{"compound": "rhombohedral GaAlO3", "space_group": "R3m", "method": "HSE06+D3(BJ)", "calculated E_g [eV]": 3.6, "experiment": "GaAlO3 (alloy, R-3c): band gap = 6.45 eV (film, XPS energy-loss onset)"}
{"compound": "tetragonal Hf2V2CN3", "space_group": "P4/mmm", "method": "r2SCAN", "DOS within ~0.2 eV of E_F [states/eV per atom]": 0.344, "spin polarization ratio near the Fermi energy [%]": 36.59}
{"compound": "Sc3C", "space_group": "R-3c", "system": "on the lattice of Sc3O", "method": "r2SCAN+rVV10", "calculated E_g [eV]": 0.0}
{"compound": "tetragonal BaAg2S2", "space_group": "I4/mmm", "method": "PBE0", "calculated E_g (direct) [eV]": 2.677}
{"compound": "cubic Zr6RhNi", "space_group": "Pm-3", "method": "MACE-MPA-0 (machine-learned potential)", "G_VRH [GPa]": 9.26, "Young's modulus (Voigt–Reuss–Hill average) [GPa]": 27.02, "elastic tensor component C11 [GPa]": 147.1, "elastic tensor component C12 [GPa]": 90.67, "elastic tensor component C44 [GPa]": 3.38, "ν_H": 0.459}
{"compound": "orthorhombic AgTlSe", "space_group": "Pnma", "method": "PBEsol", "softest optical mode frequency at q = 0 (negative if unstable) [cm^-1]": 22.89}
{"compound": "rhombohedral Si5C2Ge3", "space_group": "R3m", "system": "external pressure of 8 GPa", "method": "LDA", "DOS within ~0.2 eV of E_F [states/eV per atom]": 0.207}
{"compound": "tetragonal Ga2AlNP2", "space_group": "I-4m2", "method": "PBEsol", "electron effective mass m* [m₀]": 0.15}
{"compound": "ScAgGa", "space_group": "P-6m2", "method": "AM05", "volume per atom [Å3/atom]": 18}
{"compound": "Y2O2BrI", "space_group": "P4mm", "system": "+4.5% shear strain between [110] and [001]", "method": "HSE06+D3", "calculated E_g [eV]": 4.5}
{"compound": "tetragonal Pt3Pd", "space_group": "I4/mmm", "system": "ε_biax = +1.5% in the (001) plane", "method": "PBEsol", "calculated E_g [eV]": 0.0}
{"compound": "rhombohedral Li4RaSb2", "space_group": "R-3m", "method": "PBEsol", "elastic tensor component C13 [GPa]": 9.72, "elastic tensor component C33 [GPa]": 68.78, "elastic tensor component C44 [GPa]": 17.08, "ν_H": 0.196, "polycrystalline longitudinal elastic wave velocity v_l [km s⁻¹]": 3.577, "polycrystalline transverse sound velocity [km s⁻¹]": 2.200}
{"compound": "Ca3AlN3", "space_group": "P4/mmm", "system": "+2% uniaxial strain along [001]", "method": "r2SCAN", "remark": "without LO-TO splitting", "ω_max(Γ) [cm^-1]": 970}
{"compound": "triclinic Cs2Ga2BrCl5", "space_group": "P1", "system": "ε_biax = -1% in the (001) plane", "method": "PBEsol+D3", "calculated E_g (direct) [eV]": 3.558}
{"compound": "Zr3Co4Ge4", "space_group": "Immm", "method": "PBEsol", "bulk modulus B_0 [GPa]": 181}
{"compound": "Zn2SnSiN4", "space_group": "I-4", "system": "+2% biaxial strain in the (001) plane", "method": "HSE06", "calculated E_g [eV]": 2.7}
{"compound": "monoclinic FeC2N2SeS", "space_group": "Cm", "method": "rVV10", "remark": "not the ground state; without LO-TO splitting", "ω_max(Γ) [cm^-1]": 2047}
{"compound": "chalcopyrite AgAlTe2", "system": "external pressure of 8 GPa", "method": "r2SCAN", "volume per atom [Å3/atom]": 27, "experiment": "AgAlTe2 (I-42d) at ambient pressure: volume = 29.31 Å³/atom (diffraction)"}
{"compound": "Ca3NbN3", "space_group": "Cmcm", "method": "TASK", "calculated E_g (direct) [eV]": 1.240}
{"compound": "monoclinic SiSSe", "space_group": "P2_1/c", "method": "rVV10", "calculated E_g [eV]": 2.4}
{"compound": "monoclinic Cu2Te", "space_group": "C2/m", "method": "TASK", "DOS within ~0.2 eV of E_F [states/eV per atom]": 0.231}
{"compound": "α-SnSe", "space_group": "Pnma", "method": "GW (G0W0 from r2SCAN)", "calculated E_g [eV]": 1.1, "experiment": "band gap = 0.9 eV (orthorhombic GeS type)"}
{"compound": "tetragonal La2AuCu", "space_group": "P4/mmm", "method": "PBEsol", "volume per atom [Å3/atom]": 24}
{"compound": "cubic ScAgCuIn", "space_group": "F-43m", "method": "HSE06", "calculated E_g [eV]": 0.0}